| Formula | Space group | Case | Functional | Remark | Ionization potential (IP) [eV] | lab value |
|---|---|---|---|---|---|---|
| WSSe | Cm | sheet, 1 layer | r2SCAN+rVV10 | - | 5.56 | - |
| ordered Mg0.5Zn0.5Cl2 | P2/m | freestanding sheet, 1 layer | DFT-HSE06 | - | 8.90 | - |
| Ga2AlAs3 | Imm2 | (100) facet, 8.1 Å film | rSCAN | - | 5.44 | - |
| Al3P2As | P3m1 | (11-20) facet, 3.9 Å film | DFT (LDA) | - | 6.07 | - |
| PbSn4SeTe4 | I4mm | (110) facet, 6.4 Å film | DFT-r2SCAN | - | 4.21 | - |
| ordered WS1.2Se0.8 | Cm | freestanding sheet, 1 layer | PBE+D3(BJ) | - | 5.38 | - |
| alpha-cristobalite GeO2 | P41212 | (001) surface, 9.1 Å film | DFT-PBE | - | 8.08 | - |
| ordered GeS0.5Te0.5 | Cm | (010) facet, 8.1 Å film | HSE06@PBE | - | 5.26 | - |
| orthorhombic GeSe | - | freestanding sheet, 2 layers | DFT-r2SCAN | - | 4.70 | GeSe (orthorhombic (GeS-type, Pnma)): ionisation energy 5.47 eV (photoemission) |
| BePdF6 | R-3 | (11-20) surface, 7.2 Å film | DFT-PBE | - | 9.28 | - |
| ordered W0.5Mo0.5O3 | Pmc2_1 | freestanding sheet, 1 layer | optB86b-vdW | doubtful | 8.29 | - |
| MoSTe | - | sheet | DFT (LDA) | doubtful | 5.90 | - |
| HfTiSi2C4 | P3m1 | (11-20) facet, 8.1 Å film | rev-vdW-DF2 | - | 4.09 | - |
| BiInSe3 | C2/m | freestanding sheet, 2 layers | HSE06@PBE | - | 5.91 | - |
| Al6As5P | P31m | (10-10) facet, 6.0 Å film | SCAN | - | 5.75 | - |
| TaC | F-43m | (110) surface, 6.8 Å film | DFT (LDA) | - | 4.51 | - |
| BAlN2 | P3m1 | (11-20) facet, 7.1 Å film | DFT-HSE06 | - | 5.72 | - |
| Hf2ZrTiS8 | P2/m | freestanding sheet, 1 layer | PBE+D3(BJ) | - | 6.19 | - |
| CuPt-ordered InAs0.5Sb0.5 | - | (11-20) facet, 8.9 Å film | DFT-PBEsol | - | 4.75 | - |
| BaSrNF | R3m | (11-20) facet, 5.8 Å film | DFT-PBE | - | 2.01 | - |
| AgAlSSe | Cc | (010) facet, 8.3 Å film | DFT-PBE | - | 5.73 | - |
| InGa5P6 | Cm | (010) facet, 17.5 Å film | PBE+D3 | - | 5.22 | - |
| SnSSe | Cm | freestanding sheet, 2 layers | DFT (LDA) | doubtful | 6.32 | - |
| gamma-SnF2 | P41212 | (001) surface, 12.4 Å film | rSCAN | - | 5.98 | - |
| NaLaO2 | I4_1/amd | (001) facet, 14.2 Å film | DFT-PBEsol | - | 3.23 | - |
| ordered Sn0.5Si0.5O2 | Cmmm | (010) facet, 12.9 Å film | DFT-PBEsol | - | 7.32 | - |
| CdGePAs | R3m | (11-20) surface, 8.2 Å film | DFT (LDA) | - | 5.20 | - |
| wurtzite AlN | - | (10-10) facet, 10.8 Å film | HSE06+D3(BJ) | - | 6.50 | AlN (P63mc): ionisation energy 9.5 eV (air-exposed epitaxial film, unchanged after sputter and anneal, synchrotron ARUPS) |
| ordered MgS0.5Se0.5 | R3m | (11-20) facet, 8.3 Å film | DFT-PBE | - | 6.23 | - |
| Al2TeSe | - | As substituting for Te (site 3 of 3) in a sheet, 16.7% As | DFT-r2SCAN | - | 5.55 | - |
| InGa2SbAs2 | P3m1 | (11-20) surface, 6.4 Å film | DFT (LDA) | - | 4.99 | - |
| VSnS4 | C2/m | freestanding sheet, 2 layers | r2SCAN+D3(BJ) | - | 6.39 | - |